First-principles data

According to PBEsol+D3(BJ), K2HgTe2 (space group I4/mmm) has a theoretical E<sub>g</sub> (direct) of 1.601 eV.

According to HISS, CGe2Si5 (space group I-42m) (+1.5% shear strain between [110] and [001]) has a theoretical E<sub>g</sub> (direct) of 1.163 eV, a strain energy of 1.313 meV per atom and a shear stress component of 1.613 GPa.

According to DD-r2SCANH, GaAlN2 (space group R3m) (+1% uniaxial strain along [11-20]) has a theoretical E<sub>g</sub> (direct) of 4.544 eV.

At the r2SCAN+D3(BJ)+SOC level, K<sub>3</sub>Na<sub>6</sub>As<sub>2</sub>P (space group Immm) (-3% biaxial strain parallel to (010)) shows a theoretical E<sub>g</sub> (direct) of 1.323 eV.

According to hybrid DFT (HSE06), Mg<sub>2</sub>CdO<sub>3</sub> (space group P4/nmm) has a theoretical E<sub>g</sub> (direct) of 3.018 eV.

At the HISS+SOC level, Cs<sub>4</sub>ZnP<sub>2</sub> (space group R-3m) (+0.8% biaxial strain parallel to (0001)) shows a theoretical E<sub>g</sub> (direct) of 1.937 eV.

Measurements on unstrained NaAsS2 (P21/c) find a band gap of 2.23 eV. At the r2SCANh level, NaAsS<sub>2</sub> (space group R-3m) (in the unit cell of NaAsSe<sub>2</sub>) shows a theoretical E<sub>g</sub> (direct) of 2.282 eV.

According to LMBJ, AuAlS2 (space group P3m1) (on the lattice of AgAlS2) has a theoretical E<sub>g</sub> (direct) of 2.280 eV.

Experimentally, unstrained CdZnSe2 (alloy, F-43m) has a band gap of 2.1 eV (experimental value quoted from Adachi's 2009 compilation). At the PBEsol+D3 level, CdZnSe2 (space group R3m) (-2% biaxial strain in the (0001) plane) shows a theoretical E<sub>g</sub> (direct) of 0.518 eV.

At the DFT (r2SCAN) level, YGaF6 (space group Fm-3m) shows a theoretical E<sub>g</sub> (direct) of 7.613 eV.

In the lab, Mg3NSb (Pm-3m) shows a smallest direct gap of 1.3 eV (film, 295 K, optical absorption onset). According to DFT-PBEsol, Mg3NSb (space group Pm-3m) (-1.6% biaxial strain in the (001) plane) has a theoretical E<sub>g</sub> (direct) of 0.769 eV.

At the HSEsol+SOC level, Ag<sub>2</sub>ScInBr<sub>6</sub> (space group R3) shows a theoretical E<sub>g</sub> (direct) of 3.183 eV.

Experimentally, WS2 (P63/mmc) has a smallest direct gap of 1.97 eV (roughly, as the A exciton's energy, at an unstated temperature, by spectroscopic ellipsometry, on exfoliated multilayer flakes). According to TASK, 2H-tungsten disulfide (space group P6<sub>3</sub>/mmc) (uniaxial ε_[1-100] = +2%, ε<sub>⊥</sub> = 0) has a theoretical E<sub>g</sub> (direct) of 1.861 eV.

According to DD-r2SCANH, Rb2TlTaSe4 (space group I-42m) has a theoretical E<sub>g</sub> (direct) of 3.846 eV.

At the DD-r2SCANH level, KMg<sub>4</sub>As<sub>3</sub> (space group R-3m) shows a theoretical E<sub>g</sub> (direct) of 2.009 eV.

According to hybrid DFT (HSE06), LiGaSSe (space group I2<sub>1</sub>2<sub>1</sub>2<sub>1</sub>) has a theoretical E<sub>g</sub> (direct) of 3.658 eV.